Simulation summary

As measured, NZr (Fm-3m) at ambient pressure has a volume of 11.99 Å³/atom (diffraction). Within DFT-r2SCAN, rock salt NZr (at 10 GPa) is found to have a mean atomic volume of 11.6 Å3/atom.